Simulation summary

compound & system & functional & paramagnet's gap in DMFT's optics [eV] & reflectance at 633 nm by DMFT [%] & experiment \\
\hline
pyrochlore iridate Y₂Ir₂O₇ & double counting: following, kelvin: 1000, wavelength: 633 & r²SCAN+DMFT at 1000 K with no U on the anions & 0.0 & 10 & Y2Ir2O7 (Fd-3m): band gap = 0.4 eV (optical conductivity at low temperature) \\